First-principles data

Task: estimate the r2SCAN+rVV10 result for Hf4ON(001) surface [P2/m].
Answer: surface energy γ 2.2 J/m2

Task: estimate the DFT (r2SCAN) result for Zr3GeO8 [I-42m].
Answer: Wulff shape elongation 1, degree of flatness of the equilibrium particle shape 1.12, proportion of the equilibrium particle surface occupied by the dominant facet type 36 %, Wulff-averaged surface energy 1.54 J/m2, energy of formation of a 5 nm nanocrystal -3.137 eV/atom and sphericity of the Wulff shape 0.96

Task: estimate the r2SCANh result for Y4C7 [P21/c].
Answer: E_form -0.5 eV/atom

Task: estimate the DFT (r2SCAN) result for half-Heusler CuMgSb [F-43m].
Answer: volume per atom 20 A^3/atom
In the lab, CuMgSb (F-43m) shows a volume of 19.55 Å³/atom (diffraction).

Q: What does DFT (r2SCAN) give for Ni5Ir3 [Cmmm]?
A: The elastic shear modulus is 120 GPa and the Young's modulus (Y) is 312 GPa.

Q: What does hybrid DFT (HSE06) give for stannite-type SnCdCu2Te4?
A: The volume per atom is 30 A^3/atom.

Q: What does r2SCAN+rVV10 give for inverse perovskite InSc3N(110) surface?
A: The work function is 2.9 eV.

Task: estimate the r2SCAN+U result for Al15Cu8SiO32 [C2/m].
Answer: crystal density 4.61 g cm⁻³, formation energy ΔEcp relative to the most competing phases 57 meV/atom and DOS(EF) 0.13 per eV per atom

Task: estimate the DFT (r2SCAN) result for the B interstitial in Ni7Fe [Fm-3m].
Answer: B binding energy (one added atom) -0.52 eV, ΔV on adding one B atom 8.4 Å^3 and net cell magnetic moment change ΔM for one added B atom -1.56 μ_B

Q: What does DFT (r2SCAN) give for NbBO4 [I41/amd]?
A: The crystal density is 5.23 g cm⁻³, the formation energy ΔEcp relative to the most competing phases is -53 meV/atom and the cohesive energy per atom is 6.80 eV/atom.
When NbBO4 (I41/amd) is measured, the density is 5.27 g/cm³ (zircon type, X-ray density).

Task: estimate the RPBE result for Au3Zr(021) surface [Pmmn].
Answer: RPBE adsorption energy of O -0.81 eV, RPBE adsorption energy of OH -1.45 eV and relative adsorption energy Ead(O) − Ead(OH) at the RPBE level 0.65 eV

Task: estimate the DFT (r2SCAN) result for HgAg2SiSe3S(001) surface [Cm].
Answer: surface energy γ 0.3 J/m2

Q: What does r2SCAN+rVV10 give for magnesium acetylide [P42/mnm]?
A: The E_form is 0.3 eV/atom.
As measured, MgC2 (P42/mnm) has a formation enthalpy of 21 kcal/mol (298 K).

Q: What does hybrid DFT (HSE06) give for RbGeS2 [Pnma]?
A: The calculated minimum vertical gap between the valence and conduction bands is 3.30 eV and the calculated Eg^SOC is 3.11 eV.

Task: estimate the DD-RSH-CAM with spin-orbit coupling result for rhombohedral perovskite AlBiO3.
Answer: calculated Eg 4.2 eV

Q: What does r2SCAN+U+rVV10 give for orthorhombic MoCaO3?
A: The maximum local moment m_max is 1.01 μ_B, the saturation magnetization is 0.00 T and the E(lowest non-FM order) − E(FM) is -65 meV per magnetic atom.